DFT results

We ran PBE+D3(BJ) on In1 Sb1 Se1 Te2 (R3m) ((0001) plane strained biaxially by -3%) and found that its atomic volume is 28 Å^3/atom.
We ran WC on Au1 Bi1 Cu1 Sn1 (P3m1) and found that its atomic volume is 22 Å^3/atom.
We ran PBE on Ti3W2VN6 (Amm2) and found that its atomic volume is 10 Å^3/atom.
When S4 V1 W1 (Cm) is calculated with optB88-vdW, the atomic volume is 18 Å^3/atom.
When ordered Ta0.75Nb0.25C (Pmmm) is calculated with LDA, the atomic volume is 11 Å^3/atom.
We ran LDA on Ge1 Se1 Sn1 Te1 (R3m) and found that its atomic volume is 26 Å^3/atom.
We ran PBEsol on Al2 O6 Pb1 Zr1 (R32) and found that its atomic volume is 10 Å^3/atom.
When ordered Ge0.5Si0.5O2 (Cmmm) (under 2 GPa pressure) is calculated with rigid-ion Morse (force field), the atomic volume is 9 Å^3/atom.
We ran PBE on Al4 C2 Ge1 (R3m) and found that its atomic volume is 15 Å^3/atom.
When Cl2 In1 N2 V1 (Cm) ((100) plane strained biaxially by -3%) is calculated with PBE+D3(BJ), the atomic volume is 18 Å^3/atom.
When VN (P-62m) is calculated with PBE, the atomic volume is 9 Å^3/atom. In experiments on VN (Fm-3m), the volume is 8.77 Å³/atom (diffraction).
When Gd2 O8 Si1 W1 (I-4) is calculated with PBEsol, the atomic volume is 12 Å^3/atom.
When Li4 O10 Si2 Ti1 Zr1 (P4mm) ((001) plane strained biaxially by +2.4%) is calculated with PET-OMat-S (machine-learned potential), the atomic volume is 11 Å^3/atom.
We ran PBEsol on ordered Hf0.5Zr0.5Se2 (P4/nbm) and found that its atomic volume is 23 Å^3/atom.
When Al1 Ga1 O4 Zn1 (Imma) is calculated with MACE-MPA-0+D3(BJ) (machine-learned potential), the atomic volume is 10 Å^3/atom.
We ran PET-OMat-S (machine-learned potential) on Hf1 O8 Si3 (P2) and found that its atomic volume is 9 Å^3/atom.
We ran PBEsol on GaAlP2 (P3m1) (at 4 GPa) and found that its atomic volume is 19 Å^3/atom.
We ran PBEsol on Bi4P2Te5Se (P3m1) (+2% biaxial strain in the (10-10) plane) and found that its atomic volume is 30 Å^3/atom.
We ran PBE+D3(BJ) on ordered Sn0.2Si0.8C (P3m1) (ε_[11-20] = +1.5%, uniaxial) and found that its atomic volume is 12 Å^3/atom.
When Ge6 Hf4 Ni7 (Im-3m) (ε_[001] = +0.8%, uniaxial) is calculated with r2SCAN, the atomic volume is 14 Å^3/atom.
When O4 Ti1 W1 (Pnc2) (ε_[100] = -2.4%, uniaxial) is calculated with PET-OMAD-S (machine-learned potential), the atomic volume is 11 Å^3/atom.
We ran vdW-DF-cx on BaHBr (P4/nmm) and found that its atomic volume is 24 Å^3/atom. In experiments on BaHBr (P4/nmm), the volume is 25.30 Å³/atom (diffraction).
We ran PBEsol on Ga2 In1 O6 Sc1 (P-3m1) and found that its atomic volume is 11 Å^3/atom.
We ran PBEsol on Bi1 O6 Pb2 Ta1 (Amm2) ((100) plane strained biaxially by +3%) and found that its atomic volume is 17 Å^3/atom.